Computed values

Compound  Space group  experiment  Method  Remark  Formation energy per atom [eV per atom]
RuSrO$_{2}$S  P4/mmm  -  GGA-PBEsol  -  -1.47
Sn$_{2}$Mg$_{2}$Se$_{3}$Te$_{3}$  Cm  -  GGA-PBE  -  -0.50
Mn3PtRu2Sb3  P3m1  -  GGA-PBEsol  -  -0.04
Zr5S7Se3  P3m1  -  r2SCAN+D3(BJ)  doubtful: it includes the strain energy of another functional's geometry  -1.78
Sn$_{4}$HfS$_{8}$Se$_{2}$  P3m1  -  r2SCAN meta-GGA  doubtful: it includes the strain energy of another functional's geometry  -0.73
NaK$_{5}$Se$_{3}$  P$\bar{6}$2m  -  revPBE+D3(BJ)  -  -0.97
SnTiSrBaO$_{6}$  I$\bar{4}$  -  SevenNet-l3i5 (machine-learned potential)  -  -2.65
beta-Sn$_{3}$N$_{4}$  P6$_{3}$/m  -  MS2  doubtful: it includes the strain energy of another functional's geometry  0.20
SiSe2  P-3m1  SiSe2 (Ibam): formation enthalpy -180 kJ/mol (298 K, thermochemical tables)  PBE+D3(BJ)  -  -0.36
Bi2O2Te  I4/mmm  -  vdW-DF-cx  doubtful: it includes the strain energy of another functional's geometry  -1.04
AlIn$_{3}$As$_{4}$  Pmmm  -  DFT-LDA  -  0.05
Ge$_{2}$InSbTe$_{5}$  Cm  -  PET-OMat-S (machine-learned potential)  -  -0.12
Nb2CrB2  P4/mbm  -  GGA-PBE  -  -0.66
NbCrLiO$_{4}$  Imma  -  DFT-LDA  -  -2.52
ZnCoO$_{2}$  P$\bar{6}$m2  -  vdW-DF-cx  -  -1.13
Nb$_{3}$Al$_{3}$N$_{8}$  Pm  -  rev-vdW-DF2  doubtful: it includes the strain energy of another functional's geometry  -1.13
CuTa  Pm$\bar{3}$m  -  GGA-PBEsol  -  0.20
IrPt$_{2}$TiSi$_{4}$  Pm  -  GGA-PBE  -  -0.62
SnAl$_{2}$PbO$_{6}$  I$\bar{4}$2m  -  SevenNet-0 (machine-learned potential)  -  -2.01
Cu3Ti-type SnCu$_{3}$  -  formation enthalpy -32.8 kJ/mol (orthorhombic Cu3Ti type)  PBE+rVV10L  -  -0.02
TiTaC2  P4/mmm  -  GGA-PBEsol  -  -0.86
MgGeSn$_{2}$O$_{6}$  R3  -  MACE-MPA-0 (machine-learned potential)  -  -1.80
ScZn2Te3H  P-6m2  -  r2SCAN meta-GGA  -  -0.54
NbSTe  P-6m2  -  DFT-LDA  doubtful: it includes the strain energy of another functional's geometry  -0.82